1. SiAsS [P-1]: r²SCAN+rVV10 volume 23.2 Å³/atom
2. aragonite (CaCO3): DFT-r2SCAN volume 11.2 Å³/atom; vs experiment: volume 11.35 Å³/atom (diffraction)
3. ThCd3 [P63/mmc]: DFT-r2SCAN volume 24.8 Å³/atom
4. elpasolite Cs2NaHoCl6: r²SCAN+rVV10 volume 29.8 Å³/atom
5. KZnScTe3 [Cmcm]: DFT-r2SCAN volume 31.4 Å³/atom
6. Zn2SiO4-III [Pnma]: DFT-r2SCAN volume 12.4 Å³/atom; vs experiment: Zn2SiO4 (R-3): volume 12.52 Å³/atom (diffraction)
7. Sr3GeO5 [I4cm]: r²SCAN+rVV10 volume 14.6 Å³/atom
8. AcN [P63mc]: DFT-r2SCAN volume 24.9 Å³/atom
9. Sr4Cu3Mn2O4S4 [Ibam]: DFT-r2SCAN volume 16.1 Å³/atom
10. BaSrPb2O6 [Pmn21]: DFT-r2SCAN volume 15.3 Å³/atom
11. KZrF5 [P-1]: PBE0 volume 14.0 Å³/atom; vs experiment: volume 13.64 Å³/atom (293 K, diffraction)
12. CuHgSeCl [Pbam]: r²SCAN+rVV10 volume 23.4 Å³/atom; vs experiment: volume 23.54 Å³/atom (diffraction)
13. BiSb2Se4 [Cmcm]: r²SCAN+rVV10 volume 27.4 Å³/atom
14. Ca2Ru3CuGe4 [P-4m2]: DFT-r2SCAN volume 17.9 Å³/atom
15. NbV2C2 [R-3m]: DFT-r2SCAN volume 11.1 Å³/atom
16. La3Ga4Ge4 [P2/m]: DFT-r2SCAN volume 23.6 Å³/atom
17. Ag2CdSiTe2Se2 [C2]: r²SCAN+rVV10 volume 27.9 Å³/atom
18. YPtAl [Pnma]: DFT-r2SCAN volume 19.6 Å³/atom
19. HoTaC2 [R-3m]: DFT-PBEsol volume 12.7 Å³/atom
20. Li5Ca3Ag2 [P4/mbm]: DFT-r2SCAN volume 24.9 Å³/atom
21. gray As [R-3m]: r²SCAN+rVV10 volume 21.9 Å³/atom; vs experiment: volume 21.30 Å³/atom (4 K, diffraction)
22. MgCrSi4O10 [P4/ncc]: r²SCAN+U volume 12.1 Å³/atom
23. Hf3SnN [Cmcm]: DFT-PBEsol volume 17.3 Å³/atom
24. Pd7Cu [Fm-3m]: OFR2 volume 14.3 Å³/atom
25. SrSnBr4 [C2/m]: DFT-HSE06 volume 40.9 Å³/atom
26. Hg3ZnS4 [I-42m]: r²SCAN+rVV10 volume 23.8 Å³/atom
27. BaIn2 [Imma]: DFT-r2SCAN volume 32.6 Å³/atom
28. Rb2PtS2 [Immm]: r²SCAN+rVV10 volume 25.8 Å³/atom; vs experiment: volume 26.33 Å³/atom (diffraction)
29. CdIn2SnAs4 [I-42m]: r²SCANh volume 28.2 Å³/atom
30. Na3Ta12O31 [Pm]: DFT-r2SCAN volume 12.8 Å³/atom
31. Sn3Se4 [Pbam]: DFT-r2SCAN volume 30.1 Å³/atom
32. ReAlGe [I4mm]: r²SCAN+rVV10 volume 14.1 Å³/atom